With DFT (r2SCAN), we obtain for Zn2SrGe2 (I4/mmm, No. 139) (+2% strain applied along the [100] axis) a density of electronic states g(E) within roughly 0.2 eV on either side of the Fermi level of 0.176 states/eV per atom, a strain-induced change in total energy of 2.100 meV atom⁻¹ and an axial stress under uniaxial loading (tensile positive) of 1.722 GPa.
With DFT (r2SCAN), we obtain for SrGa2Se4 (Cccm) (+2.4% biaxial strain in the (010) plane) a cell length a of 6.445 angstrom, a lattice parameter b of 10.83 angstrom, a unit-cell edge length c of 11.31 angstrom, a mass per unit volume of 4.571 g cm⁻³, an average nearest-neighbor distance of 2.551 angstrom and a shortest Ga–X distance (X in the first shell) of 2.418 angstrom.
With DFT (PBE), we obtain for LaSe (Fm-3m) (on the lattice of LaS) a bulk modulus B0 of 113 GPa. When unstrained LaSe (Fm-3m) is measured, the bulk modulus is 74 GPa (powder, synchrotron X-ray diffraction in a diamond anvil cell).
Calculations on tetragonal bismuth oxychloride with vdW-DF-cx (remark: doubtful: it relaxed to a cell whose proportions differ from the given one's by over 8%) yield an electron effective mass of 0.36 m₀.
Calculations on ZrO2 (zirconia) (Pnma, No. 62) with DFT (PBEsol) (remark: without LO-TO splitting) yield a highest phonon wavenumber at q = 0 (without LO–TO splitting) of 943 cm-1. In experiments on ZrO2 (monoclinic, P21/c), the highest zone-centre phonon is 757 cm⁻¹ (highest Raman-active mode, Raman spectroscopy).
Calculations on Ag2ZnSiSe4 (I-4) with PBE0@PBE yield a computed lowest direct bandgap of 2.427 eV.
With PET-OMat-S (machine-learned potential), we obtain for K2NiF4-type MoSr2O4 (-1.2% strain applied along the [100] axis) a strain-induced change in total energy of 0.101 meV atom⁻¹ and an axial stress under uniaxial loading (tensile positive) of -0.574 GPa.
Calculations on Pb2HfNbO6 (P4/mmm) (+1.5% biaxial strain in the (001) plane) with DFT (PBEsol) yield an out-of-plane strain ε⊥ for the (001) orientation of -0.975 %.
With DFT (PBE), we obtain for Zn5CdS4Se2 (P3m1, No. 156) (remark: doubtful) a static dielectric constant of 10.
Calculations on Ba2FeTaO6 (Fm-3m) with DFT (PBE) yield a heat of formation of -2.6 eV atom⁻¹.
Calculations on GaIn3Se2S2 (P3m1, No. 156) (-1.5% (0001) biaxial strain) with PBE+D3(BJ) yield a cell length a of 3.827 angstrom, a unit-cell edge length c of 16.46 angstrom, a mass per unit volume of 5.063 g cm⁻³, an average nearest-neighbor distance of 2.539 angstrom, a shortest Se–X distance (X in the first shell) of 2.495 angstrom and a longest Se–X distance (X = first-shell neighbor) of 2.616 angstrom.
Calculations on PbSnSbBi (R3m, No. 160) (external pressure of 0.5 GPa) with DFT (PBE) yield a density of electronic states g(E) within roughly 0.2 eV on either side of the Fermi level of 0.540 states/eV per atom and a ⟨vF⟩ of 6.740 10⁵ m/s.
Calculations on ordered WSe1.5Te0.5 (Pmc21, No. 26) with PBE+D3(BJ) (remark: doubtful) yield an electron effective mass of 0.45 m₀.
With DFT (PBEsol), we obtain for ordered GaP0.25As0.75 (Pc, No. 7) an electron effective mass of 0.05 m₀. When GaP0.25As0.75 (alloy, F-43m) is measured, the electron mass is 0.15 m_e (5.7e+18 carriers per cm³, 300 K, n-type, reflectivity and Faraday rotation).
With DFT (r2SCAN), we obtain for cotunnite-type calcium hydride (remark: doubtful: the result may have an error that comes from the set-up or the analysis) an electron effective mass of 0.77 m₀.
Calculations on MgZnTe2 (P3m1) with PBE+D3 yield a mean atomic volume of 31 Å3/atom.